Simulation summary

r2SCAN+rVV10 run on nickel phosphorus trisulfide (NiPS₃) (C2/m), +1% biaxial strain in the (001) plane, other dimensions held finished: hole conductivity effective mass (directional harmonic mean) = 1.036 m₀, largest local spin magnetic moment μ_spin = 1.369 Bohr magnetons, total energy per atom referenced to zero strain = 1.989 meV/atom, half-trace of the in-plane stress tensor (compression negative) = 1.871 GPa [measured: unstrained NiPS3 (monoclinic layered honeycomb, C2/m): ordered moment = 1.05 μB (for Ni, quoted from earlier experiment)]
DFT-PBEsol run on NaLi₂F₃ (P2/m), -1% biaxial strain in the (010) plane (remark: doubtful) finished: hole conductivity effective mass (directional harmonic mean) = 2.442 m₀
DFT (LDA) run on MgSn₃O₄ (Amm2) (remark: doubtful) finished: hole conductivity effective mass (directional harmonic mean) = 0.996 m₀
DFT-PBEsol run on GaAl₂BP₄ (Pmm2) finished: hole conductivity effective mass (directional harmonic mean) = 0.299 m₀
GFN1-xTB (tight binding) run on GeSi2N4 (Imma), +1.6% biaxial strain in the (001) plane, other dimensions held finished: hole conductivity effective mass (directional harmonic mean) = 1.447 m₀, total energy per atom referenced to zero strain = 7.468 meV/atom, half-trace of the in-plane stress tensor (compression negative) = 7.602 GPa
DFT-PBE run on Ga₅AlSb₆ (P3m1), at 3 GPa (remark: doubtful: the gap is so narrow that the bands may be inverted) finished: hole conductivity effective mass (directional harmonic mean) = 0.045 m₀
DFT-PBE run on LaBiSc2O6 (P-3m1) finished: hole conductivity effective mass (directional harmonic mean) = 1.661 m₀
mBJ run on LiZnPSe4 (I-4) finished: hole conductivity effective mass (directional harmonic mean) = 0.892 m₀
DFT-PBE run on monoclinic zinc diphosphide finished: hole conductivity effective mass (directional harmonic mean) = 0.392 m₀ [measured: hole mass = 4.27 m_e (along a, exciton reflectivity and transmission spectra)]
GLLB-SC run on zinc silicon nitride (ZnSiN₂) (P3m1) finished: hole conductivity effective mass (directional harmonic mean) = 0.505 m₀
GLLB-SC run on CdGe2I6 (P-3m1) finished: hole conductivity effective mass (directional harmonic mean) = 1.249 m₀
optB88-vdW run on HfZrS4, sheet, +3% uniaxial strain in its plane, at right angles to a shortest lattice vector finished: hole conductivity effective mass (directional harmonic mean) = 0.256 m₀, total energy per atom referenced to zero strain = 8.444 meV/atom, uniaxial stress as force per unit width (positive for tension) = 2.317 N/m
DFT-PBEsol run on Sn₂Ge₂SeTe₃ (Cm), -2% uniaxial strain along [001] (remark: doubtful: the gap is so narrow that the bands may be inverted) finished: hole conductivity effective mass (directional harmonic mean) = 0.263 m₀
DFT-PBE run on NbSe₂Br₂ (C2/m), +1.2% biaxial strain in the (001) plane (remark: doubtful) finished: hole conductivity effective mass (directional harmonic mean) = 1.584 m₀
DFT (r2SCAN) run on Li₂TaNbO₆ (R-3) finished: hole conductivity effective mass (directional harmonic mean) = 1.722 m₀
DFT-PBEsol run on T1-phase sodium niobate, -4.5% biaxial strain in the (001) plane, other dimensions held finished: hole conductivity effective mass (directional harmonic mean) = 1.710 m₀, total energy per atom referenced to zero strain = 52.91 meV/atom, half-trace of the in-plane stress tensor (compression negative) = -17.45 GPa